Computed values

- HfIrGe (P-6m2, no. 187): mBEEF DOS within ~0.2 eV of EF 0.618 states/eV per atom, average Fermi velocity 4.469 10⁵ m/s
- LiFeTi2O6 (R3, no. 146): DFT (PBEsol) (remark: not the ground state) elastic stiffness c33 247.5 GPa, elastic stiffness c44 57.68 GPa, maximum local spin moment 3.813 μ_B, polycrystalline Poisson's ratio ν (Hill average) 0.300, aggregate compressional wave velocity VP 7.705 km/s, transverse elastic wave velocity in the polycrystal 4.119 km/s
- KVF2Cl2 (P4/mmm, no. 123): HSE03 mean atomic volume 20.6 Å³/atom
- Co3NiSi8 (Pm-3m, no. 221): WC calculated band-gap energy 0.00 eV
- SnPbSeTe (C2, no. 5): B3LYP mean atomic volume 34.9 Å³/atom
- ordered KCaI2.5Br0.5 (P1, no. 1): DFT (PBEsol) εs 6.1
- Cd2Zn4SeS5 (P1): DFT (PBEsol) bulk elastic modulus 70 GPa
- Ca3Be2Cu2As4 (P-3m1): PET-OMAD-S (machine-learned potential) mean atomic volume 18.6 Å³/atom
- CeAg2Ga (Fm-3m, no. 225): DFT (PBEsol) crystal density 8.818 g/cm^3, mean NN distance 2.964 angstrom, unit-cell parameter a 6.844 angstrom, mean bond length between the Ga site and its 8 nearest neighbours 2.964 angstrom
- CaZnGe (F-43m), on the lattice of CaZnSn: MS1 DOS within ~0.2 eV of EF 0.105 states/eV per atom
- Au2CdSnS3Se (Cm, no. 8): WC (remark: doubtful: the gap is so narrow that the bands may be inverted) reciprocal of the direction-averaged inverse hole effective mass 0.452 m_e
- zinc-blende BP (F-43m), +3% shear strain between [110] and [001]: r2SCAN meta-GGA (remark: without LO-TO splitting) highest phonon wavenumber at q = 0 (without LO–TO splitting) 836 cm^-1 [expt.: unstrained BP (zinc blende, F-43m): highest zone-centre phonon = 794 cm⁻¹ (300 K, Raman scattering)]